Simulation summary

Within PET-OMat-S (machine-learned potential), C₂SiTa [P3m1, trigonal] (P3m1 order with 38% unlike pairs) is found to have a polycrystalline shear modulus in the Voigt-Reuss-Hill approximation of 82.79 GPa, a Young's modulus (Voigt–Reuss–Hill average) of 217.0 GPa, a max. Γ phonon freq. (computed cell) of 777.2 1/cm, a ΔE vs. P63mc order of -40.23 meV/atom, a νH of 0.311 and an aggregate compressional wave velocity VP of 6.211 km s⁻¹. In experiments on MgFe2O4 (P4122), the volume is 9.98 Å³/atom (diffraction). Within SevenNet-l3i5 (machine-learned potential), magnesium ferrite (MgFe₂O₄) [I4₁/amd, tetragonal] (remark: doubtful) is found to have a cell volume per atom of 11.1 A^3/atom. HfPtSe₄ [C2/m, monoclinic] (+2% biaxial strain in the (100) plane) was studied in vdW-DF-C09, where its E_strained − E_unstrained equals 5.910 meV/atom and its average in-plane stress (σxx + σyy)/2 (tensile > 0) equals 2.137 GPa. Within GGA-PBEsol, SnGeO4 [P-421m] is found to have a compression modulus of 205 GPa. Fe₇Ni [Cmmm, orthorhombic] was studied in EAM (force field), where its lowest Γ-point phonon frequency excluding acoustic modes (imaginary reported as negative) equals 112.7 1/cm. In experiments on ZnS (F-43m), the band gap is 3.6 eV (sphalerite). Within GW (G0W0@PBE), zinc-blende ZnS [F4̄3m, cubic] is found to have a calculated bandgap energy of 3.13 eV. Within r²SCAN, B₄CoPt₃ [Pm, monoclinic] (remark: doubtful: it includes the strain energy of another functional's geometry) is found to have an enthalpy of formation of -0.04 eV atom⁻¹. ordered MgSe₀.₄Te₀.₆ [I4̄m2, tetragonal] was studied in PET-OMAD-S+D3(BJ) (machine-learned potential), where its lowest Γ-point phonon frequency excluding acoustic modes (imaginary reported as negative) equals 32.96 1/cm. yttrium orthoaluminate (YAlO₃) [R32, rhombohedral] was studied in GGA-PBE (remark: doubtful), where its harmonic mean of the directional hole effective masses equals 1.703 m₀. wurtzite aluminum phosphide (-1.2% biaxial strain in the (11-20) plane) was studied in LDA, where its cell volume per atom equals 19.8 A^3/atom. MoS₆V₂ [P4₂/mnm, tetragonal] was studied in r²SCAN (remark: doubtful: it includes the strain energy of another functional's geometry), where its enthalpy of formation equals -0.78 eV atom⁻¹. CNTi₂ [R3̄m, rhombohedral] was studied in LDA, where its mean density of states in a window of roughly ±0.2 eV centred on EF equals 0.339 states/eV per atom and its mean carrier speed at the Fermi energy equals 5.857 10⁵ m/s. α-gallium(III) oxide (-1.5% biaxial strain in the (11-20) plane, other dimensions held) was studied in GGA-PBE (remark: doubtful), where its harmonic mean of the directional hole effective masses equals 1.380 m₀ and its E_strained − E_unstrained equals 7.043 meV/atom. Within GGA-PBEsol, GeMg₄O₈Sn [P2/m, monoclinic] is found to have a mean distance d_avg of the 6 nearest atoms from the Ge site of 1.937 Å. Al3As2P [Cmc21] was studied in SCAN (remark: doubtful: it includes the strain energy of another functional's geometry), where its enthalpy of formation equals -0.64 eV atom⁻¹. Within GGA-PBE, Sc2InAlN4 [Pmmm] (-1.5% biaxial strain in the (001) plane) is found to have a longest N bond length in the first coordination shell of 2.365 Å and an out-of-plane strain normal to (001) of 0.761 %. Within SevenNet-0 (machine-learned potential), AlC₃TaZr [C2/m, monoclinic] is found to have a compression modulus of 235 GPa. Within SevenNet-0 (machine-learned potential), CoLa₂MnSi₂ [P4̄m2, tetragonal] is found to have a lowest Γ-point phonon frequency excluding acoustic modes (imaginary reported as negative) of 65.28 1/cm. Within GGA-PBE, a sheet of Sn2S3Se (remark: doubtful) is found to have a conduction band minimum below the vacuum level of 5.20 eV. Within r²SCAN, full-Heusler Co₂FeGe is found to have a cell volume per atom of 11.6 A^3/atom. Within GGA-PBE, Al₂GaInO₆ [R3, rhombohedral] (-0.8% biaxial strain in the (0001) plane) is found to have a cell volume per atom of 9.9 A^3/atom. TiSi3C4 [P3m1] (+0.8% biaxial strain in the (0001) plane) was studied in PET-MAD-S 1.6+D3(BJ) (machine-learned potential), where its cell volume per atom equals 11.0 A^3/atom. Within GGA-PBE, AgO [P42/mmc] (remark: without LO-TO splitting) is found to have a top zone-centre optical mode of 438 1/cm. ScH2Cl [P6/mmm] was studied in GGA-PBE, where its second-order elastic constant C33 equals 257.9 GPa, its second-order elastic constant C44 equals 11.26 GPa and its νH equals 0.282. P₃Zn [R3̄m, rhombohedral] was studied in GGA-PBE, where its enthalpy of formation equals 0.04 eV atom⁻¹. Within SevenNet-l3i5 (machine-learned potential), O₈ScTa₂Y [P2, monoclinic] (-0.8% biaxial strain in the (001) plane) is found to have a cell volume per atom of 12.5 A^3/atom. Experimentally, H2LiN (I-4) has a formation enthalpy of -179.6 kJ/mol. Within PBE+D3(BJ), H₂LiN [P4₂/ncm, tetragonal] is found to have an enthalpy of formation of -0.56 eV atom⁻¹. As measured, Mg2SiO4 (Fd-3m) has a formation enthalpy of -2133 kJ/mol (γ, 298 K). ringwoodite (magnesium orthosilicate) was studied in AM05 (remark: doubtful: it includes the strain energy of another functional's geometry), where its enthalpy of formation equals -2.72 eV atom⁻¹. Within WC, Ti3MoSi3Ge [Pmm2] is found to have a mean density of states in a window of roughly ±0.2 eV centred on EF of 0.589 states/eV per atom. NTeZr₂ [Pmm2, orthorhombic] (-3% biaxial strain in the (100) plane) was studied in r²SCAN, where its mean density of states in a window of roughly ±0.2 eV centred on EF equals 0.523 states/eV per atom. When SnO2 (tetragonal, P42/mnm) is measured, the formation enthalpy is -2.006 eV/atom (298 K). Within GGA-PBEsol, fluorite-type tin dioxide [Fm3̄m, cubic] is found to have an enthalpy of formation of -1.54 eV atom⁻¹. Within HSE06@PBE, As₄S₄SeTe [Imm2, orthorhombic] (+1.5% uniaxial strain along [100]) is found to have a calculated bandgap energy of 2.11 eV.